Computed values

According to DFT (r2SCAN), trigonal Na6S5O (P31m) ((0001)-plane biaxial strain: -1.5%) has a computed band gap of 1.27 eV. According to DFT (PBEsol), trigonal Pb6SeTe5 (P-3m1) (ε_[11-20] = -1%, uniaxial) has an electron effective mass of 0.12 electron masses. According to DFT (PBE), trigonal In3Ga5N4As4 (P3m1) has a computed band gap of 0.00 eV. According to DFT (r2SCAN), rhombohedral Zr2WSiO8 (R3m) (ε_[0001] = +0.75%, uniaxial) (remark: doubtful: the average over energy may be far from the value at the Fermi level itself, and can even change the other way) has a density of states within about 0.4 eV of the Fermi level of 0.340 states/eV per atom. When Au (P63/mmc) is measured, the volume is 17.77 Å³/atom (diffraction). According to optB88-vdW, hcp gold (P63/mmc) has a volume of 18.0 Å³ per atom. At the r2SCAN+D3(BJ)-ATM level, AgAlTe2 (Amm2) shows a density of states within about 0.2 eV of the Fermi level of 0.209 states/eV per atom and a mean Fermi velocity of 9.890 10⁵ m/s. At the rVV10 level, orthorhombic CoSBr (Pmmn) shows a density of 4.711 g/cm³, a mean distance to the nearest neighbour of 2.322 Å, a lattice constant a of 3.442 Å, a lattice constant b of 4.471 Å, a lattice constant c of 7.829 Å and a mean distance from the Co site to its 6 nearest neighbours of 2.334 Å. At the MEAM (force field) level, rhombohedral C3Si2 (R3m) shows a volume of 8.8 Å³ per atom.